r2SCAN meta-GGA predicts that RbCuMnF$_6$ (No. 2) has a volume per atom of 15.2 Å³/atom.
r2SCAN+rVV10 predicts that BaLa$_2$Se$_4$ (No. 122) has a volume per atom of 28.3 Å³/atom.
r2SCANh predicts that CsAuO$_2$ (No. 51) has a volume per atom of 26.4 Å³/atom.
DFT (PBE) predicts that SrCaGd2O5 (Cmcm) has a volume per atom of 15.5 Å³/atom.
DFT (PBE) predicts that Ca6Pb2Sn (P-3m1) has a volume per atom of 36.8 Å³/atom.
DFT (PBEsol) gives Sc$_2$Co$_8$Ni$_{13}$B$_6$ (No. 225) a volume per atom of 9.8 Å³/atom.
r2SCAN+U predicts that Sr$_2$NiPoO$_6$ (No. 87) has a volume per atom of 13.2 Å³/atom.
r2SCAN+rVV10 predicts that Ba$_4$CaCdBi$_4$ (No. 23) has a volume per atom of 40.8 Å³/atom.
r2SCAN+U+rVV10 gives CuFeCl$_4$ (No. 112) a volume per atom of 23.5 Å³/atom.
r2SCAN meta-GGA predicts that W$_3$ReSi$_8$ (No. 123) has a volume per atom of 13.3 Å³/atom.
r2SCAN meta-GGA gives Ca$_2$Pt$_2$Tl (No. 71) a volume per atom of 22.8 Å³/atom.
DFT (PBE) gives Lu2TiO5 (C2/c) a volume per atom of 12.9 Å³/atom.
r2SCAN meta-GGA gives Pt$_3$Ag$_3$In$_8$Al$_4$ (No. 123) a volume per atom of 21.2 Å³/atom.
r2SCAN+rVV10 predicts that Tl$_2$MgBr$_4$ (No. 65) has a volume per atom of 37.2 Å³/atom.
DFT (PBE) predicts that K2NaTlSb2 (Ibam) has a volume per atom of 36.3 Å³/atom.
r2SCAN meta-GGA predicts that Ba4Al3Si5 (P-6m2) has a volume per atom of 27.1 Å³/atom.
r2SCAN meta-GGA gives β-SrSi$_2$ a volume per atom of 22.8 Å³/atom. Measurements on SrSi2 (I41/amd) find a volume of 22.63 Å³/atom (diffraction).
HSE06 hybrid DFT gives La$_2$SnSe$_3$ (No. 115) a volume per atom of 27.0 Å³/atom.
r2SCAN meta-GGA gives FePd3B (Pm-3m) a volume per atom of 14.0 Å³/atom.
r2SCAN+rVV10 gives LiOH (No. 1) a volume per atom of 7.6 Å³/atom. When LiOH (P4/nmm) is measured, the volume is 9.08 Å³/atom (diffraction).
r2SCAN meta-GGA gives Ta$_4$Co$_3$ (No. 191) a volume per atom of 14.6 Å³/atom.
r2SCAN meta-GGA predicts that Pb$_3$Pa$_2$O$_8$ (No. 139) has a volume per atom of 16.2 Å³/atom.
r2SCANh predicts that CaSbO2Br (P21/m) has a volume per atom of 20.2 Å³/atom.
r2SCAN+D4 predicts that P$_2$SeS (No. 9) has a volume per atom of 29.1 Å³/atom.